First-principles data

tetragonal U<sub>3</sub>Si ((100) biaxial strain, ε = +1.2%) was studied in DFT-PBEsol, where its volume equals 18.7 Å³ per atom. In the lab, unstrained U3Si (I4/mcm) shows a volume of 19.77 Å³/atom (diffraction). Within DFT-PBEsol, tetragonal ordered NiGe<sub>0.5</sub>Si<sub>0.5</sub> (P4/nmm) ((001) biaxial strain, ε = +3%) is found to have a volume of 12.5 Å³ per atom. monoclinic AgCu<sub>4</sub>NiIn<sub>2</sub> (Pm) was studied in DFT (r2SCAN), where its volume equals 14.4 Å³ per atom. tetragonal EuOBr (P4/nmm) (+1.6% uniaxial strain parallel to [001]) was studied in r2SCAN+D3(BJ), where its volume equals 20.8 Å³ per atom. Experiment gives unstrained EuOBr (P4/nmm) a volume of 20.57 Å³/atom (diffraction). Within MS2, tetragonal ordered W<sub>0.5</sub>Mo<sub>0.5</sub>Ru (P4/mmm) is found to have a volume of 14.6 Å³ per atom. monoclinic TeAsI (C2) was studied in r2SCAN+D3(BJ), where its volume equals 33.0 Å³ per atom. monoclinic BaAl<sub>2</sub>ZrO<sub>6</sub> (P2<sub>1</sub>/c) ((001) biaxial strain, ε = +1.2%) was studied in DFT-PBEsol, where its volume equals 13.7 Å³ per atom. orthorhombic Mn<sub>2</sub>PtAl<sub>3</sub> (Pmmm) (up-up-down-down spin configuration) was studied in HISS (remark: doubtful: it relaxed to a cell whose proportions differ from the given one's by over 8%), where its volume equals 15.1 Å³ per atom. Within DFT (r2SCAN), orthorhombic Li<sub>2</sub>HgSiS<sub>2</sub>Se<sub>2</sub> (Aem2) is found to have a volume of 22.6 Å³ per atom. Within vdW-DF2, orthorhombic Hf<sub>3</sub>Si (Pmmn) is found to have a volume of 20.6 Å³ per atom. Within DFT (r2SCAN), monoclinic Ga<sub>4</sub>Al<sub>2</sub>P<sub>3</sub>As<sub>3</sub> (Pm) (+2.4% uniaxial strain parallel to [100]) is found to have a volume of 21.8 Å³ per atom. orthorhombic Pt<sub>2</sub>Al (Pnma) ((100) biaxial strain, ε = +1.5%) was studied in MEAM (force field), where its volume equals 14.7 Å³ per atom.